DFT results

EuNi (space group #63), in the EuPd lattice by optPBE-vdW -> magnetization M 3.47 Bohr magnetons per atom
C₆H₆Cl₆FeO₉Ru₂ (space group #2), P = 1.5 GPa by r2SCAN -> magnetization M 0.13 Bohr magnetons per atom
AmBr3 (space group P63/m) by PBEsol+SOC -> magnetization M 1.41 Bohr magnetons per atom
AgMnS₂ (space group #194), in the AgNiS₂ lattice by v2-sregTM -> magnetization M 0.50 Bohr magnetons per atom
In₂CoAu₃Sn₃ (space group #156), in the In₂AgAu₃Sn₃ lattice by r2SCAN -> magnetization M 0.24 Bohr magnetons per atom
fct iron platinum, under +1.5% shear between [110] and [001] by r2SCAN -> magnetization M 1.76 Bohr magnetons per atom; vs measured: unstrained FePt (P4/mmm): net moment 1.7 μB/atom
CuGeF₆ (space group #143) by r2SCAN -> magnetization M 0.12 Bohr magnetons per atom
Co2AgNi5 (space group P2), +0.75% biaxial strain in the (001) plane by r2SCAN -> magnetization M 0.89 Bohr magnetons per atom
MnRh₂Ga (space group #225) by AM05 -> magnetization M 1.03 Bohr magnetons per atom
PdFeCl₄ (space group #82), up-down-up-down spin configuration by rMS-RPBEl -> magnetization M 0.00 Bohr magnetons per atom
CoCu₃Pt₄ (space group #123) by vdW-DF-cx -> magnetization M 0.33 Bohr magnetons per atom
Fe₄Co₄PtNi (space group #38), P = 10 GPa by PBEsol -> magnetization M 1.62 Bohr magnetons per atom
Ti₄WCu₃ (space group #123) by PBEsol -> magnetization M 0.23 Bohr magnetons per atom
V₃Se₂Te₄ (space group #187) by LDA (VWN) -> magnetization M 0.26 Bohr magnetons per atom
Co₂Cu₂Ni (space group #2), P-1-ordered, unlike-pair fraction 50% by r2SCAN -> magnetization M 0.86 Bohr magnetons per atom
TaMoIr2Co4 (space group Amm2) by mBEEF -> magnetization M 0.41 Bohr magnetons per atom
Ta₂MnPd₉ (space group #139), +1.2% axial strain in the [100] direction by r2SCAN+rVV10 (remark: not the ground state) -> magnetization M 0.42 Bohr magnetons per atom
V₂Fe₃Ni₄ (space group #12) by vdW-DF-cx (remark: doubtful) -> magnetization M 0.63 Bohr magnetons per atom
MnPdSeS₃ (space group #8) by PBEsol+SOC -> magnetization M 0.46 Bohr magnetons per atom
YCrRh6 (space group P4/mmm), on the lattice of YCrPt6 by PBEsol -> magnetization M 0.02 Bohr magnetons per atom
Cr2Se2ClI (space group Pmm2) by rev-vdW-DF2 -> magnetization M 1.00 Bohr magnetons per atom
Ag2CuF4 (space group Cmce), +1% biaxial strain in the (001) plane, other dimensions held by PBEsol+U+D3(BJ) -> magnetization M 0.14 Bohr magnetons per atom
FeRh₄AuGa₂ (space group #123), biaxially strained by +3% in the (001) plane by PBEsol -> magnetization M 0.57 Bohr magnetons per atom
MnFe8Pt3Pd4 (space group P4mm), on the lattice of MnFe8Co3Pd4 by PBEsol -> magnetization M 1.51 Bohr magnetons per atom
Fe₄NiGa₂ (space group #166), (0001) plane strained biaxially by +1.5%, remaining dimensions unchanged by MS-B86bl -> magnetization M 1.34 Bohr magnetons per atom
Au₆Mn₅ (space group #71) by PBEsol (remark: not the ground state) -> magnetization M 1.83 Bohr magnetons per atom
CrPt (space group #51), biaxially strained by -3% in the (001) plane by PBEsol -> magnetization M 0.00 Bohr magnetons per atom
IrCo₃ (space group #44) by OFR2 -> magnetization M 1.32 Bohr magnetons per atom
PtNi₇ (space group #65) by r2SCAN -> magnetization M 0.69 Bohr magnetons per atom
Co₃BiO₈ (space group #166), P = 20 GPa by r2SCAN -> magnetization M 0.17 Bohr magnetons per atom
Mn₂SiSe₄ (space group #121) by PBEsol -> magnetization M 0.00 Bohr magnetons per atom
CrCo₂Ge (space group #225) by SCAN -> magnetization M 1.00 Bohr magnetons per atom